First-principles data

* HfAu3 in Pmmn, no. 59: revPBE formation energy -0.47 eV/atom
* LiInS2 in Pna21: PBEsol formation energy -0.95 eV/atom
* almandine (Fe3Al2Si3O12): optB88-vdW formation energy -2.46 eV/atom [observed: formation enthalpy = -5260.6 kJ/mol, or -2.7262 eV/atom (almandine, 298 K)]
* GdRh2Si2 in I4/mmm: vdW-DF-cx formation energy -1.13 eV/atom
* bismite (Bi2O3): PET-MAD (a learned potential that was trained on r2SCAN), at its own relaxed structure and not DFT's formation energy -1.28 eV/atom [observed: formation enthalpy = -574 kJ/mol (monoclinic, 298 K)]
* EuZn2P2 in P-3m1: BEEF-vdW formation energy -0.73 eV/atom
* TaCl3 in C2/m, no. 12: PBE formation energy -1.22 eV/atom [observed: TaCl3 (phase not stated): formation enthalpy = -130.5 kcal/mol (298 K)]
* YCo3B2 in P6/mmm, no. 191: HSE06+D3 formation energy -0.36 eV/atom
* P-phase NaNbO3 in Pbcm: rVV10 formation energy -2.71 eV/atom [observed: formation enthalpy = -1287 kJ/mol (orthorhombic, 298 K)]
* Pd(IO3)2 in Pbca, no. 61: r2SCAN formation energy -0.30 eV/atom
* NaSi3BO8 in P-1: PBE+D3 formation energy -2.68 eV/atom
* forsterite (Mg2SiO4): optB86b-vdW formation energy -2.99 eV/atom [observed: formation enthalpy = -519.8 kcal/mol (forsterite)]
* PdSe in P42/mbc, no. 135: LAK formation energy -0.39 eV/atom
* KYbSiS4 in P21: PBEsol formation energy -1.29 eV/atom
* PdPb2 in I4/mcm: RPBE formation energy -0.19 eV/atom
* D03-ordered Fe3Al: LDA formation energy -0.10 eV/atom [observed: formation enthalpy = -78 kJ/mol (assessed experimental data)]